First-principles data

| compound | symmetry | case | expt. | theory | remark | result |
|---|---|---|---|---|---|---|
| tetragonal TiZrSr2O6 | P4/mcc, No. 124 | - | - | HSE03 | doubtful: it includes the strain energy of another functional's geometry | relative energy vs. I4/m ordering 14.41 meV/atom |
| trigonal WVS3Se | P3m1, No. 156 | - | - | TPSS | - | density of states N(E) averaged over approximately E_F ± 0.2 eV 0.211 states/eV per atom; spin polarisation near the Fermi level -34.15 %; highest spin magnetic moment among all atomic sites 0.770 Bohr magnetons |
| monoclinic Mn2Cu2AsSb | P21/m, No. 11 | - | - | SevenNet-0 (machine-learned potential) | - | ΔE_f 0.02 eV atom⁻¹ |
| pyrite-type RuTe2 | - | - | band gap 0.39 eV (single crystal, optical absorption) | HSE06@PBE | doubtful: the step to a band edge, which was taken from another method's bands, may not hold here | calculated electronic band gap 0.78 eV |
| rhombohedral ordered BiTe0.5Se0.5 | R-3m, No. 166 | - | - | PBEsol | - | lattice parameter a 4.670 Å; c-axis length 18.68 Å; D_calc 8.817 g/cm^3; mean nearest-neighbor separation 3.074 Å |
| GeSi5N8 | Pm | +1.6% biaxial strain in the (010) plane | - | RPBE | - | calculated minimum direct energy gap 4.261 eV |
| rhombohedral LuLaO3 | R-3c, No. 167 | under 12 GPa | - | PBEsol | - | directional harmonic mean hole mass ⟨1/m_h*⟩⁻¹ 0.934 mₑ |
| β-Co | - | - | Debye temperature 410 K (cubic) | PBE | - | Debye temperature (elastic) 509.2 K |
| PrOCl | P4/nmm | -1.5% biaxial strain in the (001) plane | - | LDA | - | strain along the (001) plane normal 1.660 % |
| tetragonal In2FBr | P4/mmm, No. 123 | - | - | PET-MAD-S 1.6 (machine-learned potential) | - | Hill shear modulus 4.47 GPa; E_Hill 12.50 GPa; elastic stiffness coefficient c11 28.78 GPa; elastic stiffness coefficient c12 24.37 GPa; elastic stiffness coefficient c13 8.88 GPa; elastic stiffness coefficient c33 44.72 GPa |
| Ta3NbTi2C6 | C2 | at 20 GPa | - | optB88-vdW | - | density of states N(E) averaged over approximately E_F ± 0.4 eV 0.299 states/eV per atom |
| hexagonal Co6AlTa | P-6m2, No. 187 | - | - | r2SCAN | - | volume 11.7 Å³ per atom |
| tetragonal TiWO4 | I-4m2, No. 119 | (001) in-plane biaxial strain of +2%, no out-of-plane cell relaxation | - | PET-MAD-S 1.6 (machine-learned potential) | - | frequency of the lowest Γ-point optical mode (negative values denote imaginary frequencies) 101.3 1/cm |
| InGa2P2Sb | P3m1 | - | - | PBE+D3 | - | ΔE_f -0.20 eV atom⁻¹ |
| wurtzite BP | - | - | BP (F-43m): band gap 2.0 eV (298 K) | GW (G0W0 from PBE) | - | calculated electronic band gap 1.77 eV |
| orthorhombic AlRhMo | Pmmm, No. 47 | - | - | SevenNet-0 (machine-learned potential) | - | volume 17.6 Å³ per atom |
| monoclinic TaScO4 | P21, No. 4 | under biaxial strain of +3% in the (100) plane | - | SevenNet-0 (machine-learned potential) | - | E_strained − E_unstrained 21.21 meV/atom; average of the two in-plane principal stresses (tension taken as positive) 9.548 GPa |
| rhombohedral CdGePAs | R3m, No. 160 | -1% [0001] uniaxial strain | - | PBEsol | - | density of states N(E) averaged over approximately E_F ± 0.2 eV 0.345 states/eV per atom; E_strained − E_unstrained 0.660 meV/atom; σ (uniaxial, tension positive) -0.881 GPa |
| hexagonal ordered NiAs0.5Sb0.5 | P-6m2, No. 187 | under 2 GPa | - | PBEsol+SOC | - | volume 15.2 Å³ per atom |
| rhombohedral Al2Ga2SbAs3 | R3m, No. 160 | - | - | HSE06 | - | calculated electronic band gap 0.49 eV |
| trigonal ordered MoSe1.5Te0.5 | P3m1, No. 156 | under biaxial strain of +0.8% in the (0001) plane | - | LDA | - | electron effective mass 0.75 mₑ |
| orthorhombic Nb2MoN3 | Immm, No. 71 | - | - | WC | doubtful: it includes the strain energy of another functional's geometry | ΔE_f -1.06 eV atom⁻¹ |
| TlBiSe2 | R-3m | +1% biaxial strain in the (0001) plane | - | PBEsol | without LO-TO splitting | highest Γ-point phonon frequency 142 1/cm |
| rhombohedral Lu2YLaO6 | R32, No. 155 | under 8 GPa | - | PBE | - | electron effective mass 0.55 mₑ |
| monoclinic NiPt2CoSi4 | Pm, No. 6 | - | - | SevenNet-0 (machine-learned potential) | - | ΔE_f -0.63 eV atom⁻¹ |
| monoclinic CdPbS2O6 | Pm, No. 6 | +1% [001] uniaxial strain | - | PBEsol | - | longest Cd bond length in the first coordination shell 2.472 Å; mean lateral strain ε_lat -0.281 % |
| trigonal ordered CdSe0.25Te0.75 | P3m1, No. 156 | - | - | PBE0@PBE | - | calculated electronic band gap 1.67 eV |
| Ge3Si3N8 | P-6 | +1% biaxial strain in the (0001) plane | - | PBE | without LO-TO splitting | highest Γ-point phonon frequency 940 1/cm |
| AuCu3-type Sn3Y | Pm-3m, No. 221 | - | - | r2SCAN | - | volume 25.9 Å³ per atom |
| tetragonal GaLiCs2I6 | P4/mmm, No. 123 | - | - | PET-MAD-S 1.6 (machine-learned potential) | - | B_0 14 GPa |
| orthorhombic NbNiBa4O8 | Cmmm, No. 65 | - | - | PBE+U | - | lattice parameter a 5.806 Å; b 13.29 Å; c-axis length 5.792 Å |
| orthorhombic Au2O3 | Fdd2, No. 43 | under 4 GPa | Au2O3 (Fdd2) at ambient pressure: volume 12.95 Å³/atom (diffraction) | PBE | - | volume 13.4 Å³ per atom |